First-principles data

When Ta₂FeCoPt₄ in Cmmm (constrained to the Ta₂FeCoNi₄ lattice) is calculated with EAM (force field), the lowest optical phonon frequency at Γ (imaginary shown as negative) is 68.55 cm-1.
We ran r²SCAN+SOC on Mg₇Sb in P-6m2 and found that its electronic density of states near the Fermi level (within about 0.2 eV) is 0.317 states/eV per atom.
When AsGa2Al2N5 in R3m is calculated with DFT (r2SCAN) (remark: without LO-TO splitting), the highest Γ-point phonon frequency is 717 cm-1.
We ran r²SCAN+D3(BJ) on Al₂N in R-3m and found that its lowest optical phonon frequency at Γ (imaginary shown as negative) is 106.3 cm-1.
As measured, WSe2 (P63/mmc) has a highest zone-centre phonon of 310 cm⁻¹ (resonant Raman scattering). We ran r²SCAN+D3(BJ) on tungsten diselenide in P6₃mc (remark: without LO-TO splitting) and found that its highest Γ-point phonon frequency is 312 cm-1.
We ran rVV10 on Mg₃Cu₂ZnO₆ in Pm and found that its lowest optical phonon frequency at Γ (imaginary shown as negative) is 31.87 cm-1.
When CsRbS in P6₃/mmc is calculated with hybrid DFT (HSE06), the computed Eg is 3.5 eV.
When YTiO in P4/nmm is calculated with rVV10, the electronic density of states near the Fermi level (within about 0.2 eV) is 0.960 states/eV per atom, the Voigt–Reuss–Hill shear modulus is 68.23 GPa, the isotropic Young's modulus in the Voigt–Reuss–Hill (VRH) scheme is 174.0 GPa, the elastic stiffness c11 is 195.8 GPa, the elastic stiffness c12 is 120.7 GPa and the elastic stiffness c13 is 74.87 GPa.